Simulation summary

HSE06 gives the (001) facet of Mg2NF (I4_1/amd) (10.0 Å thick layer) a calculated direct band gap of 3.291 eV. HISS+SOC gives Ge5S2Se2Te (Cm) a calculated direct band gap of 0.533 eV and a hole conductivity effective mass (directional harmonic mean) of 0.087 m0. GW (G₀W₀@r²SCAN) gives the (010) facet of GeSiO4 (Cmmm) (9.2 Å thick layer) a calculated direct band gap of 5.489 eV. HSE06 gives the (100) facet of TlInF3 (thallium indium fluoride) (I4/mmm) (8.6 Å thick layer) a calculated direct band gap of 3.804 eV. HSE06 predicts that the (010) facet of BaCF (C2/m) (8.7 Å thick layer) has a calculated direct band gap of 4.172 eV. HSE06+D3 predicts that Ga2Te5 (digallium pentatelluride) (Cmc2_1) has a calculated direct band gap of 1.462 eV. As measured, Ga2Te5 (I4/m) has a smallest direct gap of 1.36 eV (film, optical absorption corrected for scattering). HISS gives the (010) surface of InAl3P4 (Cm) (7.9 Å film) a calculated direct band gap of 2.930 eV. r2SCAN predicts that the (110) surface of RbKS (Pnma) (10.6 Å film) has a calculated direct band gap of 2.123 eV. HSE03 predicts that the (100) facet of K3InBr4 (potassium indium bromide) (I4/mmm) (6.5 Å thick layer) has a calculated direct band gap of 3.722 eV. rVV10 predicts that a free-standing 2D crystal of Sn3ZnO4 (tin zinc oxide) (Amm2) (3-layer slab) has a calculated direct band gap of 1.487 eV. HSE06 predicts that the (11-20) facet of NaLiBe2As2 (sodium lithium beryllium arsenide) (P-3m1) (9.5 Å thick layer) has a calculated direct band gap of 1.851 eV. PBEsol predicts that the (001) surface of YAgSe2 (P212121) (6.8 Å film) has a calculated direct band gap of 2.107 eV.